First-principles data

Fe4CoSb4 (space group I4/m) | r2SCAN meta-GGA | site magnetic moment (max.) 2.74 Bohr magnetons | spontaneous magnetization 0.81 T | Fermi-level spin polarization magnitude 6 % | energy of the lowest non-ferromagnetic order relative to the ferromagnetic state 17 meV per magnetic atom
CuNbF8 (space group Cmmm) | r2SCAN+rVV10 | mass density 4.25 g/cm³ | cohesive energy E_c 4.35 eV atom⁻¹
AgPdTeO6 (space group P-31c) | r2SCAN meta-GGA | crystal elongation from the Wulff construction 1 | degree of flatness of the equilibrium particle shape 1.81 | area-weighted mean surface energy from the Wulff construction 0.79 J/m^2 | ΔE_f (5 nm particle) -0.556 eV atom⁻¹ | sphericity of the Wulff shape 0.88
CsAg2I3 (space group P-4m2) | r2SCAN+rVV10 | volume per atom 38.4 Å^3/atom [expt.: CsAg2I3 (Pnma): volume = 39.52 Å³/atom (diffraction)]
CaAlRhO4(110) slab (space group Pnma) | r2SCAN meta-GGA | surface energy per unit area 1.60 J/m^2
ilmenite-type TiSnO3 (space group R-3) | r2SCAN+rVV10 | E_f -2.59 eV atom⁻¹
Mg3Cr2F12 (space group P-421m) | r2SCAN meta-GGA | mass density 3.49 g/cm³ | energy relative to the most stable decomposition products 28 meV/atom | cohesive energy E_c 4.80 eV atom⁻¹
ErPt5Ga2 (space group I4/mmm) | r2SCAN meta-GGA | mass density 16.88 g/cm³ | energy relative to the most stable decomposition products 14 meV/atom | DOS(E_F) 0.19 per eV per atom
Pd2InAl (space group P4/mmm), temperature: 1200 | PET-MAD | spread in axial thermal expansivity (largest minus smallest) from 300 to 1200 K, by molecular dynamics with a foundation-model potential 16.1 ×10⁻⁶ K⁻¹
Sc4HfSiO4(AsO4)4 (space group Imma) | G0W0 with spin-orbit coupling | calculated bandgap 6.35 eV
Ca4Zn2As2Te3 (space group P-3m1) | HSE06 hybrid DFT | net magnetization 0.00 μB per atom
NaSr39Cu15ThO64 (space group P1) | r2SCAN+U | E_f -2.34 eV atom⁻¹